- LiCo2P2 in I4/mmm: SevenNet-l3i5 (machine-learned potential) mean atomic volume 12.3 Å^3/atom
- cinnabar cadmium(II) telluride: r2SCAN meta-GGA mean atomic volume 31.5 Å^3/atom [observed: CdTe (F-43m): volume = 34.01 Å³/atom (diffraction)]
- CaGaP in P4/nmm: PBEsol+D3(BJ) mean atomic volume 21.6 Å^3/atom
- ScGaN2 in Cm, -2% uniaxial deformation along [010]: PET-OMAD-S (machine-learned potential) mean atomic volume 12.3 Å^3/atom
- HgPb3S2Se2 in Pmm2: GGA-PBEsol mean atomic volume 25.6 Å^3/atom
- HRhS2 in Pmn21: DFT-LDA mean atomic volume 14.9 Å^3/atom
- skippenite (Bi2Se2Te), +0.75% biaxial strain parallel to (0001): GFN1-xTB (tight binding) mean atomic volume 27.5 Å^3/atom [observed: unstrained Bi2Se2Te (R-3m): volume = 29.43 Å³/atom (diffraction)]
- niobium monotelluride in P-6m2: GGA-PBEsol mean atomic volume 21.0 Å^3/atom
- Ga2Se2Te in I41md, -3% biaxial strain in the (110) plane: HSE06 hybrid DFT mean atomic volume 28.4 Å^3/atom [observed: unstrained Ga2Se2Te (I41md): volume = 28.26 Å³/atom (diffraction)]
- LiSc2NbO6 in R3, +4.5% biaxial strain parallel to (0001): r2SCAN meta-GGA mean atomic volume 12.3 Å^3/atom
- CaPtNiGa2 in I-4m2: MS-PBEl mean atomic volume 17.6 Å^3/atom
- MnCo in Pmma, 2 GPa: PET-OMAD-S (machine-learned potential) mean atomic volume 9.9 Å^3/atom
- Al4Se3SH4 in P1: HSE06+D3(BJ) mean atomic volume 19.9 Å^3/atom
- B20 PtAl in P213, +2.4% uniaxial strain along [111]: TPSS mean atomic volume 14.8 Å^3/atom
- InAl3PSb3 in R3m: HSE06 hybrid DFT mean atomic volume 28.4 Å^3/atom
- Sc4AsP2Bi in P2/m: GGA-PBEsol mean atomic volume 20.4 Å^3/atom